Calculated properties

We ran r2SCAN on Ru2CuAl (P4/mmm) and found that its resistivity from phonons at 300 K (in the basal plane) is 11.85 μΩ cm, its resistivity from phonons at 300 K (along c) is 11.53 μΩ cm, its electron-phonon coupling constant λ is 0.381 and its electrons' mean free path at 300 K is 6.747 nm.
We ran r2SCAN on Ta (Im-3m) (+2.4% uniaxial strain along [111], other dimensions held) and found that its resistivity from phonons at 300 K (in the basal plane) is 16.47 μΩ cm, its resistivity from phonons at 300 K (along c) is 16.33 μΩ cm, its electron-phonon coupling constant λ is 1.094 and its electrons' mean free path at 300 K is 3.023 nm. As measured, unstrained Ta (Im-3m) has an electron–phonon coupling constant of 0.67 (by McMillan's formula, inverted McMillan formula from Tc and the Debye temperature). As measured, unstrained Ta (bcc, Im-3m) has a resistivity of 12.45 μΩ cm (298 K) and a resistivity of 13 μΩ cm (298 K).
We ran PBEsol on BaZn (P4/mmm) (same cell size and shape as BaMg) and found that its resistivity from phonons at 300 K (in the basal plane) is 44.58 μΩ cm, its resistivity from phonons at 300 K (along c) is 45.15 μΩ cm, its electron-phonon coupling constant λ is 0.692 and its electrons' mean free path at 300 K is 3.805 nm.
When LuB2C2 (I4/mcm) is calculated with r2SCAN, the resistivity from phonons at 300 K (in the basal plane) is 16.03 μΩ cm, the resistivity from phonons at 300 K (along c) is 18.56 μΩ cm, the electron-phonon coupling constant λ is 0.600 and the electrons' mean free path at 300 K is 8.741 nm.